Compound	Space group	System	Theory	Remark	Result	experiment
boron nitride (BN)	P-6m2, #187	-	GFN1-xTB (tight binding)	-	computed largest E_g near the Fermi energy 3.971 eV; computed energy gap between occupied and unoccupied states 3.971 eV	optical gap = 6.04 eV (deep-UV cryogenic micro-photoluminescence of the exciton)
NaLuO2	I4_1/amd, #141	substitutional lithium impurity at the sodium site, 1 in 8	RPBE	-	computed largest E_g near the Fermi energy 4.509 eV; computed energy gap between occupied and unoccupied states 4.509 eV	-
ordered Hf0.2Zr0.8O2	I4/mmm, #139	substitutional yttrium impurity at the zirconium site (site 1 of 2), 12.5% Y	PBEsol	-	computed largest E_g near the Fermi energy 3.332 eV; computed energy gap between occupied and unoccupied states 0.000 eV	-
ordered Mo0.75W0.25S2	Imm2, #44	neutral sulfur vacancy (site 2 of 4), 24-atom cell	r²SCAN+rVV10	-	computed largest E_g near the Fermi energy 0.250 eV; computed energy gap between occupied and unoccupied states 0.250 eV	-
ordered Si0.5Ge2.5N4	Pm, #6	-	HSE06@PBE	-	computed largest E_g near the Fermi energy 4.040 eV; computed energy gap between occupied and unoccupied states 4.040 eV	-
alpha-calcium pentafluoroaluminate	-	-	PBEsol	-	computed largest E_g near the Fermi energy 7.007 eV; computed energy gap between occupied and unoccupied states 7.007 eV	-
wurtzite ZnO	P63mc	S substituting for O, 1 in 18	PBE	-	computed largest E_g near the Fermi energy 0.741 eV; computed energy gap between occupied and unoccupied states 0.741 eV	undoped ZnO (wurtzite, P63mc): band gap = 3.37 eV
ordered Hf0.75Zr0.25O2	Amm2, #38	neutral oxygen vacancy (site 3 of 6), 24-atom cell	PBE0@PBE	-	computed largest E_g near the Fermi energy 3.641 eV; computed energy gap between occupied and unoccupied states 2.827 eV	-
monoclinic hafnium(IV) oxide	-	neutral oxygen vacancy (3-fold site), 24-atom cell	HSE06@PBE	-	computed largest E_g near the Fermi energy 3.616 eV; computed energy gap between occupied and unoccupied states 1.901 eV	undoped HfO2 (monoclinic, P21/c): band gap = 5.7 eV
Si6Ge5C	Cm, #8	-	HSE06	-	computed largest E_g near the Fermi energy 0.711 eV; computed energy gap between occupied and unoccupied states 0.711 eV	-
GeSb2Se4	R3m, #160	-	r²SCAN+rVV10	-	computed largest E_g near the Fermi energy 0.393 eV; computed energy gap between occupied and unoccupied states 0.393 eV	-
Na5AuO2S	P4/mmm	Pb substituting for Au, 1 in 4	PBE0@PBE	doubtful	computed largest E_g near the Fermi energy 1.744 eV	-
Ga6PAs5	P3m1	-	PBE	-	computed largest E_g near the Fermi energy 0.299 eV; computed energy gap between occupied and unoccupied states 0.299 eV	-
TaNbO5	Pm, #6	-	PBEsol	-	computed largest E_g near the Fermi energy 1.762 eV; computed energy gap between occupied and unoccupied states 1.762 eV	-
ordered WSe1.25Te0.75	Cm, #8	-	rVV10	-	computed largest E_g near the Fermi energy 0.739 eV; computed energy gap between occupied and unoccupied states 0.739 eV	-
WMoSe2Te2	P3m1	-	HSE03	-	computed largest E_g near the Fermi energy 0.821 eV; computed energy gap between occupied and unoccupied states 0.821 eV	-